DFT results

α-aluminium fluoride [No. 167], under biaxial strain of +2% in the (0001) plane / PBEsol (remark: without LO-TO splitting) / highest zone-center phonon: 698 cm-1
tetragonal Al2RuLa3O9 [No. 123] / SevenNet-l3i5 (machine-learned potential) (remark: without LO-TO splitting) / highest zone-center phonon: 726 cm-1
zinc-blende gallium phosphide / PBEsol (remark: without LO-TO splitting) / highest zone-center phonon: 357 cm-1 [experiment: highest zone-centre phonon 367 cm⁻¹ (zinc blende, Raman spectroscopy)]
trigonal HgCdSe2 [No. 156] / PET-OMat-S (machine-learned potential) (remark: without LO-TO splitting) / highest zone-center phonon: 168 cm-1
hexagonal close-packed ruthenium, under biaxial strain of +1.5% in the (10-10) plane / EAM (force field) (remark: without LO-TO splitting) / highest zone-center phonon: 344 cm-1
rhombohedral BiSbSTe2 [No. 160] / LDA (remark: without LO-TO splitting) / highest zone-center phonon: 209 cm-1
spinel copper cobalt sulfide, pressure: 2.5 GPa / CHGNet 0.3.0 (machine-learned potential) (remark: without LO-TO splitting) / highest zone-center phonon: 395 cm-1
alpha-cesium chloride [No. 221], under biaxial strain of +0.5% in the (001) plane / revPBE (remark: without LO-TO splitting) / highest zone-center phonon: 66 cm-1 [experiment: CsCl (Pm-3m): highest zone-centre phonon 101 cm⁻¹ (film, far-infrared transmission)]
wurtzite magnesium sulfide [No. 186], under biaxial strain of -1.6% in the (0001) plane / PBEsol (remark: without LO-TO splitting) / highest zone-center phonon: 345 cm-1 [experiment: unstrained MgS (Fm-3m): highest zone-centre phonon 240 cm⁻¹ (infrared spectroscopy)]
CdSnSTe [P3m1] / PET-MAD-S 1.6 (machine-learned potential) (remark: without LO-TO splitting) / highest zone-center phonon: 273 cm-1
tetragonal CuNaSe [No. 129], uniaxial strain ε = +1.2% along [110] / RPBE (remark: without LO-TO splitting) / highest zone-center phonon: 185 cm-1
tetragonal Na2AgN [No. 123] / PET-OMat-S (machine-learned potential) (remark: without LO-TO splitting) / highest zone-center phonon: 592 cm-1
rhombohedral MoZr4N5 [No. 166] / MACE-MPA-0 (machine-learned potential) (remark: without LO-TO splitting) / highest zone-center phonon: 458 cm-1
monoclinic CuCo7Ta4 [No. 12] / EAM (force field) (remark: without LO-TO splitting) / highest zone-center phonon: 420 cm-1
B2 LaMg / PBE (remark: without LO-TO splitting) / highest zone-center phonon: 194 cm-1
monoclinic Cd2MgSeTe2 [No. 8], uniaxial strain ε = +3% along [010] / PBEsol (remark: without LO-TO splitting) / highest zone-center phonon: 275 cm-1